At the DFT-LDA level, tetragonal WO3 (P4/nmm, no. 129) (+0.8% biaxial strain parallel to (001)) shows a volume of 14 Å³/atom. When unstrained WO3 (P4/nmm) is measured, the volume is 13.83 Å³/atom (diffraction).

According to PET-MAD-S 1.6+D3(BJ) (machine-learned potential), tetragonal SnHf3O8 (P-4m2, no. 115) has a volume of 11 Å³/atom.

According to GGA-PBE, tetragonal Al2Os (I4/mmm, no. 139) has a lowest optical phonon at the zone centre (negative if imaginary) of 242.6 cm⁻¹.

At the GGA-PBE level, rhombohedral PdBa4O6 (R-3c, no. 167) (+1.6% biaxial strain parallel to (10-10)) shows a hole mass (harmonic mean over directions) of 1.435 m_e, an energy relative to the unstrained cell of 3.433 meV/atom and a mean in-plane stress, positive in tension of 2.057 GPa.

At the GGA-PBEsol level, trigonal HgTe (P3221, no. 154) shows a computed smallest direct gap of 0.652 eV. As measured, HgTe (F-43m) has a band gap of 0 eV (a semimetal, at an unstated temperature).

At the GGA-PBEsol level, SrCaRh3O8 (R3m) shows a volume of 13 Å³/atom.

According to GGA-PBEsol, trigonal SnGa2Co6Mn3 (P-3m1, no. 164) (uniaxial strain ε = -2.4% along [0001]) has a lattice constant a of 4.066 Å, a lattice constant c of 9.705 Å, a density of 9.281 g/cm³, a mean distance to the nearest neighbour of 2.381 Å, a shortest distance from Mn to its first shell of neighbours of 2.350 Å and a longest distance from Mn to its first shell of neighbours of 2.888 Å.

According to GGA-PBEsol, Cs4RhAuC4 (P-3m1) (remark: doubtful) has a hole mass (harmonic mean over directions) of 0.675 m_e.

According to GGA-PBEsol, CdCoTe2 (R3m) (remark: not the ground state) has a lattice constant a of 4.228 Å, a lattice constant c of 21.32 Å, a density of 6.439 g/cm³ and a mean distance to the nearest neighbour of 2.548 Å.

At the MACE-MPA-0+D3(BJ) (machine-learned potential) level, Ta2O5 (C2/m) (started as C2/m) shows a volume of 14 Å³/atom. Measurements on Ta2O5 (Pmmm) find a volume of 12.73 Å³/atom (diffraction).

At the DFT-LDA level, 4Hc-TaSe2 (remark: doubtful: it includes the strain energy of another functional's geometry) shows an energy relative to the R3m structure of 0.46 meV/atom.

According to SCAN, orthorhombic AlY2Si2 (Immm, no. 71) (+1.5% biaxial strain parallel to (001)) has a density of states within about 0.2 eV of the Fermi level of 0.456 states/eV per atom.